Cl6TiV2 (No. 163) by r2SCAN+U+rVV10 (remark: the magnetic order is undecided) → maximum local magnetic moment 2.46 μB, saturation magnetization 0.00 T, magnetic energy difference ΔE = E_other − E_FM (lowest-energy other order) -15.7 meV per magnetic atom
BiTeU (No. 129) by r2SCAN+rVV10 (remark: the magnetic order is undecided) → maximum local magnetic moment 2.72 μB, saturation magnetization 0.37 T, absolute spin polarisation at the Fermi level 73 %, magnetic energy difference ΔE = E_other − E_FM (lowest-energy other order) 2 meV per magnetic atom [measured: saturation moment per atom 0.7333 μB (single crystal, along c, 2 K, VSM magnetisation against field)]
IrMnNa2O6 (No. 146) by DFT (r2SCAN) → maximum local magnetic moment 2.42 μB, saturation magnetization 0.00 T
Br2ClV (No. 70) by DFT (r2SCAN) → maximum local magnetic moment 1.79 μB, saturation magnetization 0.00 T, magnetic energy difference ΔE = E_other − E_FM (lowest-energy other order) -127 meV per magnetic atom
C2FeN4Na (No. 58) by DFT (r2SCAN) → maximum local magnetic moment 3.82 μB, saturation magnetization 0.00 T, magnetic energy difference ΔE = E_other − E_FM (lowest-energy other order) -98 meV per magnetic atom
SbTiV (No. 164) by DFT (PBE) → maximum local magnetic moment 1.58 μB, saturation magnetization 0.00 T, absolute spin polarisation at the Fermi level 0.0 %, magnetic energy difference ΔE = E_other − E_FM (lowest-energy other order) -36 meV per magnetic atom
double perovskite MnNiO6Y2 by r2SCAN+U → maximum local magnetic moment 2.71 μB, saturation magnetization 0.54 T, magnetic energy difference ΔE = E_other − E_FM (lowest-energy other order) 5.6 meV per magnetic atom [measured: ordered moment 3.12 μB (for Mn, 10 K, neutron powder diffraction), saturation moment per atom 0.497 μB (polycrystal, 5 K, magnetization up to 5 T)]
Y2ScSi2 (P4/mbm) by DFT (r2SCAN) → maximum local magnetic moment 0.18 μB, saturation magnetization 0.06 T, absolute spin polarisation at the Fermi level 14 %, magnetic energy difference ΔE = E_other − E_FM (lowest-energy other order) 16 meV per magnetic atom